Computed values

optB86b-vdW gives crocoite (CrO₄Pb) a formation enthalpy of -1.81 eV per atom. Experiment gives CrO4Pb (P21/c) a formation enthalpy of -930.9 kJ/mol, or -1.608 eV/atom (298.15 K).

RPBE predicts that Ba₂Cu₃NaS₅ in No. 12 has a formation enthalpy of -0.95 eV per atom.

B3LYP gives Mo2S3 in P21/m a formation enthalpy of -0.72 eV per atom. As measured, it has a formation enthalpy of -410.2 kJ/mol, or -0.8503 eV/atom (298 K).

DFT-PBE gives Heusler Co₂FeGa a formation enthalpy of -0.22 eV per atom. As measured, Co2FeGa (Fm-3m) has a formation enthalpy of -103 kJ/mol (give or take 0.027, at 298 K, by direct synthesis calorimetry).

r²SCAN+U predicts that Ba3NiSb2O9 in P63mc has a formation enthalpy of -2.34 eV per atom.

rev-vdW-DF2 gives AlB2-type B₂Sc a formation enthalpy of -0.89 eV per atom. Measurements on it find a formation enthalpy of -63.3 kcal/mol, or -0.915 eV/atom (298 K).

RPBE predicts that RbSb in P212121 has a formation enthalpy of -0.44 eV per atom. In the lab, RbSb (P212121) shows a formation enthalpy of -100 kJ/mol (298.15 K, National Bureau of Standards selected value).

DFT-PBEsol predicts that pyrite-type OsS2 in Pa-3 has a formation enthalpy of -0.52 eV per atom. In the lab, it shows a formation enthalpy of -35 kcal/mol (298 K).

BEEF-vdW gives CsLu₇S₁₁ in No. 64 a formation enthalpy of -2.05 eV per atom.

HSE06+D3 gives BiO₈Se₂V in No. 14 a formation enthalpy of -1.32 eV per atom.

optB86b-vdW gives InNbO₄ in No. 13 a formation enthalpy of -2.41 eV per atom.

vdW-DF2 predicts that HoAu2 in I4/mmm has a formation enthalpy of -0.96 eV per atom.

DFT (LDA) predicts that double perovskite InNbO₆Sr₂ in No. 14 has a formation enthalpy of -2.97 eV per atom.

optB86b-vdW gives orthorhombic Sb₂Se₃ in No. 62 a formation enthalpy of -0.26 eV per atom. In the lab, it shows a formation enthalpy of -128 kJ/mol (at 298.15 K, by direct synthesis calorimetry).

RPBE gives PdSe in No. 135 a formation enthalpy of -0.28 eV per atom.

AM05 predicts that Heusler GaHfNi₂ has a formation enthalpy of -0.59 eV per atom.

RPA predicts that B₄Nd in No. 127 (r2SCAN-optimized structure) has a formation enthalpy of -0.60 eV per atom. In experiments on it, the formation enthalpy is -266 kJ/mol (give or take 0.016, at 298 K).

r²SCAN+rVV10 gives C15 LuRh2 in Fd-3m a formation enthalpy of -0.79 eV per atom.

rev-vdW-DF2 predicts that alpha-CuN₃ has a formation enthalpy of 0.54 eV per atom. As measured, it has a formation enthalpy of 66.7 kcal/mol (298 K, azide).

optB86b-vdW gives defect chalcopyrite CdGa₂S₄ a formation enthalpy of -0.72 eV per atom.

vdW-DF2 gives wurtzite-derived N₂SiZn a formation enthalpy of -0.72 eV per atom.

vdW-DF3-opt2 predicts that Ba4Ge3S9Cl2 in P63 has a formation enthalpy of -1.49 eV per atom.

PBE+D3 gives lakargiite (CaO₃Zr) a formation enthalpy of -3.39 eV per atom. Measurements on it find a formation enthalpy of -1765.2 kJ/mol, or -3.6591 eV/atom (298 K).

optB86b-vdW gives TaCl4 in C2/m a formation enthalpy of -1.53 eV per atom. As measured, it has a formation enthalpy of -705 kJ/mol (monoclinic, 298 K).

DFT (LDA) predicts that Fe2P-type GePd₂ has a formation enthalpy of -0.58 eV per atom.

rVV10 predicts that ErSi2 in P6/mmm has a formation enthalpy of -0.37 eV per atom.

HSEsol predicts that Heusler NbNi₂Sn has a formation enthalpy of -0.34 eV per atom.

DFT (LDA) gives vysotskite (PdS) in P42/m a formation enthalpy of -0.47 eV per atom. As measured, it has a formation enthalpy of -77 kJ/mol (tetragonal).

r²SCAN+D3 predicts that full-Heusler GaNbNi₂ has a formation enthalpy of -0.38 eV per atom.

B3LYP gives AlB2-type B₂Ta a formation enthalpy of -0.56 eV per atom. When it is measured, the formation enthalpy is -52 kcal/mol (hexagonal).

r²SCAN+rVV10, corrected for spin-orbit coupling predicts that Cs2TeI6 in Fm-3m has a formation enthalpy of -0.94 eV per atom.

optB88-vdW predicts that MgAl2O4 spinel in Fd-3m has a formation enthalpy of -3.29 eV per atom. When it is measured, the formation enthalpy is -2299.9 kJ/mol (spinel).